First-principles data

crystal & space group & system & method & remark & result \\
\hline
Re$_7$Os(111) surface & Fm$\bar{3}$m & - & DFT-r2SCAN & - & specific surface energy 2.60 J/m² \\
CsZr$_5$N$_6$ & P6$_3$/mmc & - & r2SCAN+rVV10 & - & mass density 6.80 g cm⁻³; energy relative to the most stable decomposition products 23 meV atom⁻¹; cohesive energy per atom 6.71 eV atom⁻¹; electronic DOS g(E$_F$) 0.23 per eV per atom \\
NbVO$_5$ & Pmn2$_1$ & - & r2SCAN+rVV10 & - & E$_f$ -2.68 eV atom⁻¹ \\
Li4RuH4F & P-1 & - & r2SCAN+rVV10 & - & volume 9.8 Å³/atom \\
Co$_4$Be$_3$Ge & Im$\bar{3}$m & - & DFT-r2SCAN & - & volume 9.3 Å³/atom \\
YB & Cmcm & - & DFT-r2SCAN & - & E$_f$ -0.45 eV atom⁻¹ \\
LiNiSn & P6$_3$/mmc & - & DFT-r2SCAN & - & net spin moment 0.00 Bohr magnetons per atom \\
Ce4Si3 & I-43d & - & the Hubbard-I limit (on PBEsol, with multiplets scaled to measurement) & - & Hubbard-I f-ion valence 3; VB → f electron transfer energy in the Hubbard-I limit 4.0 eV \\
In5N4 & R3m & - & r2SCAN+rVV10 & with most of the surface rearranged & average surface energy γ$_{avg}$ of the Wulff particle 1.09 J/m²; proportion of the equilibrium particle surface occupied by the dominant facet type 48 %; degree of flatness of the equilibrium particle shape 1.72; degree of elongation of the equilibrium particle shape 1; Wulff crystal sphericity 0.84; E$_f$ of a 5 nm nanoparticle 0.060 eV atom⁻¹ \\
LiCu$_2$PSe$_4$(211) surface & I$\bar{4}$ & - & r2SCAN+rVV10 & may be polar & specific surface energy 0.53 J/m² \\
CrTi(BO$_3$)$_2$ & R$\bar{3}$ & - & r2SCAN+U & - & largest local moment 2.50 μ_B; net magnetization 0.00 T; lowest energy among non-FM spin configurations, referenced to FM -2 meV per magnetic atom \\
Ba$_3$In$_2$Sn$_2$Br$_2$ & P6$_3$/mmc & - & DFT-PBEsol & - & modulus of rigidity (G) 17 GPa; Young's modulus E 43 GPa \\
Lu$_6$ThPdGe$_2$Si$_{10}$ & Pm & - & DFT-r2SCAN & - & incompressibility 98 GPa \\
LiTlCd2Te4 & I-42m & - & the study of doping limits (r2SCAN+rVV10, against HSE06's band edges) & - & p-type dopability limit above the valence band edge 0.61 eV; n-type dopability limit below the conduction-band minimum (CBM) 0.55 eV \\
ZnSb$_2$O$_4$ (zinc antimonite) & Pnma & - & r2SCAN+rVV10 & - & net spin moment 0.00 Bohr magnetons per atom \\
NaLiRh$_5$CuAu$_4$In$_{20}$ & Cm & - & DFT-r2SCAN & - & volume 21.2 Å³/atom \\
Sr$_3$LaAlNb$_4$SiO$_{14}$ & P2$_1$ & - & DFT-r2SCAN & - & E$_f$ -3.10 eV atom⁻¹ \\
Mg19TiO20 & Cmmm & - & DFT-HSE06 & - & calculated energy gap 2.17 eV \\
GeWO$_5$ & P4/n & - & DFT-r2SCAN & - & E$_f$ -2.05 eV atom⁻¹ \\
Sr$_7$In & Pnma & - & DFT-r2SCAN & - & net spin moment 0.10 Bohr magnetons per atom \\
2H-VS2 & P63/mmc & (0001) surface & r2SCAN+rVV10 & - & specific surface energy 0.18 J/m² \\
GaTi$_2$VO$_8$(010) surface & Pc & atoms: as cut & HSE06, as a correction to r2SCAN+rVV10 & - & HSE06-calculated ionization energy (IE) 7.65 eV; E$_{vac}$ − E$_C$ (HSE06) 4.37 eV \\
Mo$_3$N$_4$ & P6$_3$/mmc & spin polarization neglected & r2SCAN+rVV10 & - & mass density 8.36 g cm⁻³; cohesive energy per atom 5.78 eV atom⁻¹; electronic DOS g(E$_F$) 0.366 per eV per atom \\
MgSi$_4$O$_9$ & P$\bar{1}$ & - & DFT-HSE06 & - & net spin moment 0.00 Bohr magnetons per atom \\
ZnGaAlTeSe3 & P1 & (011) surface & r2SCAN+rVV10 & - & specific surface energy 0.56 J/m² \\
BaLaAlTiO$_6$ & F$\bar{4}$3m & - & DFT-HSE06 & - & calculated direct band gap 4.52 eV; bandgap calculated with spin–orbit coupling (SOC) 4.50 eV; mass density 6.34 g cm⁻³; energy relative to the most stable decomposition products 54 meV atom⁻¹ \\
scheelite-type barium tungsten oxide & I4$_1$/a & - & G0W0 from r2SCAN & - & min. E$_g$^dir (G0W0, r2SCAN start) 7.42 eV; smallest vertical gap minus band gap by single-shot GW on r2SCAN orbitals 0.06 eV \\
Li$_{10}$Be$_3$O$_8$ & P2/c & neutral vacant beryllium site & DFT-r2SCAN & - & vacancy-induced change in total magnetic moment 1.99 μ_B \\
OsBeSi & Pnma & (011) surface & DFT-r2SCAN & - & work function 4.66 eV \\
Sc4Ge3 & I-43d & - & r2SCAN+rVV10 & - & incompressibility 90 GPa \\
K$_2$NiC$_2$ & P$\bar{3}$m1 & - & r2SCAN+rVV10 & - & incompressibility 41 GPa \\
AlCrO$_3$ & R$\bar{3}$ & - & DFT-HSE06 & - & calculated energy gap 5.36 eV \\